Calculated properties

ordered AlTe0.25Se0.5S0.25 (P3m1)
functional: MACE-MPA-0+D3(BJ) (machine-learned potential)
mean atomic volume: 25 A^3/atom

LiPtF6 (R-3)
functional: PBE
mean atomic volume: 13 A^3/atom

ordered CdSe0.5Te0.5 (P3m1), +1.5% equibiaxial strain in (0001)
functional: SevenNet-l3i5 (machine-learned potential)
mean atomic volume: 34 A^3/atom

ordered Ba0.5Sr0.5TiO3 (Cm), +3% equibiaxial strain in (001)
functional: PET-OMat-S (machine-learned potential)
mean atomic volume: 13 A^3/atom

TaWC2 (R-3m), -3% biaxial strain in the (10-10) plane
functional: PET-MAD-S 1.6 (machine-learned potential)
mean atomic volume: 10 A^3/atom

W2MoSi6 (C222)
functional: PBE
mean atomic volume: 14 A^3/atom

ScBi2FeO6 (R3), +2% biaxial strain in the (0001) plane
functional: PET-OMat-S (machine-learned potential)
remark: not the ground state
mean atomic volume: 14 A^3/atom

Al2NiCo (P3m1)
functional: MACE-MPA-0 (machine-learned potential)
mean atomic volume: 13 A^3/atom

IrNiGe (P4/nmm)
functional: PBE
mean atomic volume: 14 A^3/atom

TiAgAl2 (P3m1)
functional: EAM (force field)
mean atomic volume: 17 A^3/atom

TlCr2 (I4/mmm), uniaxially strained by +1% along [001]
functional: LDA
mean atomic volume: 14 A^3/atom

SnO2 (P3221)
functional: LAK
mean atomic volume: 17 A^3/atom
lab value: SnO2 (P42/mnm): volume = 11.91 Å³/atom (diffraction)

In6AlP3Sb4 (R3m), at 1.5 GPa
functional: PET-OMat-S (machine-learned potential)
mean atomic volume: 30 A^3/atom

Pd3PtGe2Si2 (Pm)
functional: MACE-MPA-0 (machine-learned potential)
mean atomic volume: 16 A^3/atom

MoZrN2 (P-3m1)
functional: PET-MAD-S 1.6 (machine-learned potential)
mean atomic volume: 11 A^3/atom

TlCuO (Cmme)
functional: PBE
mean atomic volume: 21 A^3/atom

NbTaCN (R3m)
functional: r2SCAN
mean atomic volume: 11 A^3/atom

Ti3NbSi4 (Pmmm)
functional: PET-MAD-S 1.6 (machine-learned potential)
mean atomic volume: 15 A^3/atom

ordered PbZnS0.5Se1.5 (Pm)
functional: PBEsol
mean atomic volume: 26 A^3/atom

ScSb2FeO6 (R3m)
functional: MACE-MPA-0 (machine-learned potential)
mean atomic volume: 15 A^3/atom

TiNiGe2 (Pmn21), -1.5% biaxial strain in the (001) plane
functional: PBEsol
mean atomic volume: 14 A^3/atom

SiO2 (P6322)
functional: r2SCAN
mean atomic volume: 16 A^3/atom
lab value: SiO2 (P3121): volume = 12.58 Å³/atom (diffraction)

Zn2SSe (P3m1), +1.5% biaxial strain in the (0001) plane
functional: LDA
mean atomic volume: 21 A^3/atom

ordered Hf0.5Zr0.5O2 (I-4m2)
functional: r2SCAN
mean atomic volume: 14 A^3/atom